Computed values

DD-r2SCANH gives cadmium pyrosulfate (space group P-1) a theoretical E_gap of 9.07 eV.
r²SCAN gives Al7PAs6 (space group R3m) a mean atomic volume of 22.5 Å3/atom.
GGA-PBEsol gives A15 vanadium-gallium (magnetic moments reversed on every other (111) plane) a mean atomic volume of 13.2 Å3/atom.
GGA-PBEsol gives ordered SnS0.2Se0.8 (space group C2/m) a shortest center-to-vertex distance in the S coordination polyhedron of 2.895 Å and a longest S–neighbour distance in the first coordination sphere of 2.903 Å.
r2SCAN+D3(BJ) predicts that C2H6Se6 (space group P21/c) (-1.5% uniaxial strain along [010], other dimensions held) has an electron band mass of 1.39 m_0.
GGA-PBEsol predicts that InAuSr2 (space group Amm2) has a mean atomic volume of 31.4 Å3/atom.
MACE-MPA-0 (machine-learned potential) gives Al4IrNiLu2 (space group Amm2) (biaxial ε_∥ = -1.5%, (010) plane) a mean atomic volume of 17.3 Å3/atom.
HSE06+BSE gives lanthanum zirconium oxide pyrochlore (biaxial ε_∥ = -1.2%, (111) plane) (remark: doubtful) a ground-state direct-exciton binding energy of 0.457 eV and a n(589 nm) with excitonic effects of 2.150.
r²SCAN gives NiPtAg12 (space group P-1) an E_f of 0.05 eV/atom.
PET-OMat-S (machine-learned potential) predicts that Ga2NbTa2 (space group P4/mbm) (remark: without LO-TO splitting) has a highest phonon wavenumber at q = 0 (without LO–TO splitting) of 295 cm⁻¹.
rSCAN predicts that HgPt6Fe (space group P4/mmm) (lattice fixed to that of FePt6Zn) has a density of states N(E) averaged over approximately E_F ± 0.2 eV of 0.682 states/eV per atom, a near-E_F spin polarization of -0.11 % and a largest on-site spin moment of 3.414 μ_B.
SevenNet-0 (machine-learned potential) predicts that AlW8 (space group Immm) has a Voigt–Reuss–Hill shear modulus of 27.39 GPa, a Young's modulus (Voigt–Reuss–Hill average) of 79.63 GPa, a Poisson's ratio (Voigt–Reuss–Hill average) of 0.454, a speed of sound (longitudinal, polycrystalline) of 4.340 km s⁻¹, an aggregate shear-wave velocity V_S of 1.263 km s⁻¹ and a Debye temperature from elastic wave velocities of 169.8 K.
GGA-PBEsol gives MgHg2F6 (space group P-31m) (remark: without LO-TO splitting) a highest phonon wavenumber at q = 0 (without LO–TO splitting) of 438 cm⁻¹.
GGA-PBEsol predicts that Ti4ZnRh (space group P4/nmm) (at 16 GPa) has a mean atomic volume of 13.9 Å3/atom.
sX-LDA predicts that ordered Ba0.75Sr0.25CuO2 (space group Cm) has a theoretical E_gap of 0.00 eV.
HSE06+BSE gives GaTlCl6 (space group C2) a ground-state direct-exciton binding energy of 1.220 eV and a lowest optically allowed excitonic transition energy of 3.072 eV.
r²SCAN gives CoAg2SiTe4 (space group I-42m) a density of states N(E) averaged over approximately E_F ± 0.2 eV of 0.211 states/eV per atom, a near-E_F spin polarization of -88.85 % and a largest on-site spin moment of 2.303 μ_B.
HSE gives Zn2Pb4MgTe7 (space group Imm2) a theoretical E_gap of 0.80 eV.
SevenNet-0 (machine-learned potential) predicts that Ga6N4PAs (space group P3m1) (remark: doubtful: it relaxed to a cell whose proportions differ from the given one's by over 8%; without LO-TO splitting) has a highest phonon wavenumber at q = 0 (without LO–TO splitting) of 598 cm⁻¹.
r²SCAN predicts that IrMn4Ta5 (space group P4/mmm) (-1.2% uniaxial deformation along [110]) has a mean atomic volume of 14.5 Å3/atom.
r²SCAN predicts that CoW (space group Pmma) has a mean atomic volume of 12.8 Å3/atom.
LDA gives Al3BP4 (space group R3m) a theoretical E_gap of 1.07 eV.
HSE predicts that Rh4Cu6NiRu (space group P-1) has a density of states N(E) averaged over approximately E_F ± 0.4 eV of 0.633 states/eV per atom.
MACE-MPA-0 (machine-learned potential) gives RhNb5 (space group C2/m) a Voigt–Reuss–Hill shear modulus of 50.95 GPa, a Young's modulus (Voigt–Reuss–Hill average) of 141.6 GPa, a Poisson's ratio (Voigt–Reuss–Hill average) of 0.390, a speed of sound (longitudinal, polycrystalline) of 5.602 km s⁻¹, an aggregate shear-wave velocity V_S of 2.379 km s⁻¹ and a Debye temperature from elastic wave velocities of 308.8 K.
GGA-PBEsol predicts that CsK3S2 (space group I-42d) has an electron band mass of 0.35 m_0.
r²SCAN predicts that Cu6AgNi (space group Pmm2) (biaxial ε_∥ = -1%, (010) plane) has a density of states N(E) averaged over approximately E_F ± 0.2 eV of 0.387 states/eV per atom, an E_strained − E_unstrained of 2.444 meV/atom and a mean in-plane stress σ_∥ (positive = tensile) of -3.263 GPa.
HSE gives LaNaCs2F6 (space group I4/m) (remark: doubtful) a hole effective mass (harmonic mean over directions) of 6.270 m_0.
PET-OMat-S (machine-learned potential) predicts that CoNbScSi2 (space group C2/m) has a Voigt–Reuss–Hill shear modulus of 93.62 GPa, a Young's modulus (Voigt–Reuss–Hill average) of 234.6 GPa, a Poisson's ratio (Voigt–Reuss–Hill average) of 0.253, a speed of sound (longitudinal, polycrystalline) of 7.112 km s⁻¹, an aggregate shear-wave velocity V_S of 4.091 km s⁻¹ and a Debye temperature from elastic wave velocities of 548.2 K.
GGA-PBEsol gives Cd2AgSbSe4 (space group Cm) a hole effective mass (harmonic mean over directions) of 1.131 m_0.
LDA gives ordered BaZn0.5Mg0.5 (space group Imm2) (lattice fixed to that of Ba2ZnAl) (remark: doubtful) a density of states N(E) averaged over approximately E_F ± 0.2 eV of 0.904 states/eV per atom.
When unstrained NiAl (Pm-3m) is measured, the volume is 11.96 Å³/atom (diffraction). MEAM (force field) predicts that NiAl (space group C2/m) (biaxial ε_∥ = -1.5%, (001) plane) (remark: doubtful: it relaxed to a cell whose proportions differ from the given one's by over 8%) has a mean atomic volume of 12.8 Å3/atom.
PET-OMat-S+D3(BJ) (machine-learned potential) predicts that HfLi2K2S4 (space group C2/m) ([010], [001] shear strain component = +1.12%) has an E_strained − E_unstrained of 0.136 meV/atom and a τ_shear of 0.189 GPa.